Calculated properties

Hf2MoSi2 (P4/mbm); DFT-r2SCAN; volume 16.6 Å³/atom
bcc Cr; DFT-r2SCAN; volume 13.0 Å³/atom [observed: volume 11.99 Å³/atom (diffraction)]
chalcopyrite MgSiAs2 (I-42d); HSE06+D3; volume 22.4 Å³/atom
LaSc3S6 (P21/m); r2SCAN+rVV10; volume 21.0 Å³/atom
AlSe4Cl4 (Pca21); DFT-HSE06; volume 32.5 Å³/atom [observed: volume 29.23 Å³/atom (diffraction)]
Sr2Zn3O5 (Immm); DFT-r2SCAN; volume 12.9 Å³/atom
Cu2CdSnTe4 (I-42m); r2SCAN+rVV10; volume 29.7 Å³/atom
Mg2ZrO4 (P4122); r2SCANh; volume 11.7 Å³/atom
MgHgZn2S4 (I-42m); DFT-r2SCAN; volume 21.8 Å³/atom
KSnO2 (P-1); r2SCAN+rVV10; volume 17.0 Å³/atom
Cd4Te3S (P3m1); r2SCAN+rVV10; volume 32.1 Å³/atom
Ag2CuSbTe4 (I-42m); DFT-r2SCAN; volume 31.3 Å³/atom
TaW2 (Fmmm); r2SCAN+rVV10; volume 16.3 Å³/atom
Pd3AgBi (P21/m); DFT-r2SCAN; volume 17.3 Å³/atom
SrGe2O3 (Cmcm); r2SCAN+rVV10; volume 17.5 Å³/atom
Gd3Cu4P4O2 (I4/mmm); r2SCAN+U; volume 15.5 Å³/atom
Li2S2 (P42/mnm); DFT-r2SCAN; volume 19.4 Å³/atom
K2PtC2 (P-3m1); DFT-r2SCAN; volume 23.7 Å³/atom
NbFeB (P-62m); DFT-r2SCAN; volume 11.1 Å³/atom [observed: volume 11.22 Å³/atom (diffraction)]
GaS (R-3m); r2SCAN+D4; volume 21.6 Å³/atom [observed: GaS (P63/mmc): volume 21.57 Å³/atom (diffraction)]
Ba3Ga3N5 (C2/c); r2SCAN+rVV10; volume 17.2 Å³/atom [observed: volume 17.38 Å³/atom (293 K, diffraction)]
Au3V2O8 (P-1); r2SCAN+U; volume 14.1 Å³/atom
Pd3Zn4 (R-3); DFT-r2SCAN; volume 14.0 Å³/atom
Sc2WC2 (P-3m1); DFT-r2SCAN; volume 13.8 Å³/atom
BaIn2Sb4 (Pnma); r2SCAN+rVV10; volume 32.6 Å³/atom
Zr2TaC (R-3m); DFT-r2SCAN; volume 17.3 Å³/atom
rucklidgeite (PbBi2Te4); rev-vdW-DF2; volume 34.6 Å³/atom
AgTa3O8 (Ibam); DFT-HSE06; volume 11.1 Å³/atom
Hf2GaN (P63/mmc); DFT-r2SCAN; volume 15.4 Å³/atom
Mg2VI6 (C2/m); r2SCAN+U+rVV10; volume 33.8 Å³/atom
DyFe4B (P6/mmm); DFT-r2SCAN; volume 13.0 Å³/atom
tephroite (Mn2SiO4); r2SCAN+U; volume 11.6 Å³/atom [observed: volume 11.62 Å³/atom (diffraction)]